Computed values

## VSnSe4, 2D form
PBE results
DOS within ~0.2 eV of EF: 0.498 states/eV per atom
spin polarization near the Fermi level: 64.17 %
maximum atom-resolved spin moment: 0.982 μB

## trigonal Mo2Ru2CAs3 [P3m1]
PET-MAD-S 1.6 (machine-learned potential) results
remark: without LO-TO splitting
top zone-centre optical mode: 431 cm-1

## rhombohedral TaNb2WGe4 [R3m]
PET-OMAD-S (machine-learned potential) results
Hill-averaged shear modulus GH: 37.15 GPa
VRH Young's modulus: 102.7 GPa
C11: 193.6 GPa
C12: 104.7 GPa
C13: 136.9 GPa
C33: 157.7 GPa

## beta-Si3N4 [P63/m], started as P63
PBEsol results
volume: 10.6 Å3/atom
measured: volume = 10.39 Å³/atom (200 K, diffraction)

## monoclinic Ta3SbN4O4 [Cm]
HSE06@PBE results
calculated min. direct gap: 3.733 eV

## monoclinic Si2GeO6 [C2], (001) biaxial strain, ε = +2.25%
revPBE+D3(BJ) results
calculated min. direct gap: 4.734 eV

## half-Heusler YPtBi, -4.5% biaxial strain in (111), no Poisson relaxation
LDA results
calculated E_gap: 0.00 eV

## orthorhombic SbB3N4 [Pmm2]
PBE+D3(BJ) results
DOS within ~0.2 eV of EF: 0.218 states/eV per atom

## rock-salt SnSe [Fm-3m], uniaxial [001] strain of +1.5%
HSE06 results
calculated E_gap: 0.24 eV
measured: unstrained SnSe (orthorhombic, Pnma): band gap = 0.9 eV

## α-AlH3
PW91 results
volume: 8.5 Å3/atom
measured: AlH3 (Pnnm): volume = 9.52 Å³/atom (293 K, diffraction)

## monoclinic TaW3Se6Te2 [Pm]
PBE+D3(BJ) results
formation energy per atom: -0.48 eV atom⁻¹

## rhombohedral ordered Ga0.6Al0.4As [R3m]
PBE results
remark: without LO-TO splitting
top zone-centre optical mode: 366 cm-1

## monoclinic IrPt2NiSi4 [Pm], P = 8 GPa
PBE results
DOS within ~0.2 eV of EF: 0.248 states/eV per atom

## cubic ordered ZnTe0.75Se0.25 [P-43m]
LDA results
bulk modulus B0: 58 GPa

## MgTiGeO5 [Amm2], +1.2% biaxial strain in the (010) plane
SevenNet-l3i5 (machine-learned potential) results
volume: 11.5 Å3/atom

## tetragonal PdFeGaAl [P4mm]
SevenNet-l3i5 (machine-learned potential) results
formation energy per atom: -0.52 eV atom⁻¹

## tetragonal VWO5 [I4mm], P = 2.5 GPa
PBE results
DOS within ~0.2 eV of EF: 0.314 states/eV per atom

## MoReS2Se2, sheet, +1.5% biaxial strain in its plane
PBE+SOC results
DOS within ~0.2 eV of EF: 0.581 states/eV per atom

## Hf3Zr2N5 [R-3m], -0.75% biaxial strain in the (0001) plane
PBEsol results
cell parameter a: 3.168 Å
lattice constant c: 39.44 Å
crystal density: 11.46 g/cm3
mean distance to the closest neighbouring atom: 2.234 Å
shortest center-to-vertex distance in the Zr coordination polyhedron: 2.284 Å
longest Zr–neighbour distance in the first coordination sphere: 2.290 Å

## tetragonal Fe4Ni [I4/mmm]
LDA results
calculated E_gap: 0.00 eV

## tetragonal EuSn3 [P4/mmm]
SevenNet-l3i5 (machine-learned potential) results
formation energy per atom: -0.48 eV atom⁻¹
measured: EuSn3 (AuCu3 type, Pm-3m): formation enthalpy = -50.48 kcal/mol, or -0.5473 eV/atom

## HfNiSi2 [Pmn21]
PET-OMat-S (machine-learned potential) results
volume: 14.2 Å3/atom

## monoclinic ordered Sn0.625Ge0.375 [Cm], uniaxial [010] strain of +3%
PET-OMat-S (machine-learned potential) results
volume: 32.2 Å3/atom

## monoclinic ordered Ge0.5Si0.5SSe [C2], uniaxial [001] strain of +1%
GW (G0W0@PBEsol) results
calculated E_gap: 2.81 eV

## Ga2PAs [P3m1], on the lattice of Al2PAs
PBEsol results
bulk modulus B0: 72 GPa

## monoclinic RhPt2Pd2Au3 [P2/m], (001) biaxial strain, ε = -1%
PBE results
remark: doubtful: the k-mesh, or the interpolation on it, may be too coarse
spin polarization near the Fermi level: -6.48 %
maximum atom-resolved spin moment: 0.421 μB

## monoclinic SnSi5Ge6 [Cm], uniaxial [010] strain of -0.5%
PBEsol results
volume: 22.4 Å3/atom

## tetragonal SnPbS2 [P4/mmm]
PBEsol results
volume: 24.7 Å3/atom

## trigonal La2Y2Al2O9 [P3m1]
r²SCAN results
remark: doubtful
directionally averaged hole effective mass (harmonic mean): 8.529 m_0

## tetragonal Sn2FeNbO6 [P4/mmm]
MACE-MPA-0 (machine-learned potential) results
volume: 13.2 Å3/atom

## tetragonal TaVSe5 [I4mm], P = 1.5 GPa
PBE results
volume: 36.3 Å3/atom

## TiAl3 [C2/m]
LAK results
remark: doubtful: it includes the strain energy of another functional's geometry
formation energy per atom: -0.16 eV atom⁻¹
measured: TiAl3 (I4/mmm): formation enthalpy = -34 kcal/mol